Formula	Symmetry	Functional	Result	experimental value
KAuI2 (potassium diiodoaurate)	I4/mcm	r2SCAN+rVV10	K0 14 GPa	-
cesium silver sulfide (Cs12Ag2S5)	C2/m	PBE	magnetic moment per atom 0.00 μ_B/atom	-
La2O2Cl	P-3m1	r2SCAN+rVV10	enthalpy of formation -3.33 eV atom⁻¹	-
LiPtIn4	I422	PBE	V/N 21.1 Å^3/atom	-
wolframite-type manganese molybdate	-	r2SCAN+U	calculated direct gap Eg^dir 1.92 eV	-
vanadium rhenium chloride (VReCl6)	P312	r2SCAN+U	theoretical density 3.77 g/cm3; energy relative to competing phases 20 meV/atom	-
lithium titanium sulfide (Li4TiS4)	I-42m	GLLB-SC	calculated difference between the direct and fundamental band gaps (GLLB-SC) 0.36 eV	-
LiCl·H2O	Pmma	r2SCAN+D4	magnetic moment per atom 0.00 μ_B/atom	-
cesium tungsten selenide (Cs2WSe4)	Fd-3m	r²SCAN	V/N 41.4 Å^3/atom	-
magnesium rhodium selenide (MgRh2Se4)	Fd-3m	r²SCAN	enthalpy of formation -0.75 eV atom⁻¹	-
Ba2FeMoO6 (barium iron molybdate)	I4/mmm	r2SCAN+U	largest site-resolved magnetic moment 3.47 Bohr magnetons; saturation magnetic polarisation Js 0.00 T; lowest energy among non-FM spin configurations, referenced to FM -12 meV per magnetic atom	ordered moment 0.38 μB (tetragonal double perovskite, for Fe, 290 K, at room temperature, far below saturation value, neutron diffraction Rietveld); Ba2FeMoO6 (Fm-3m): saturation moment per atom 0.39 μB (powder, 5 K, SQUID magnetometry at 5 T)
cobalt iron vanadium oxide (CoFeVO4)	Imma	r2SCAN+U	theoretical density 5.08 g/cm3; energy relative to competing phases 9 meV/atom	-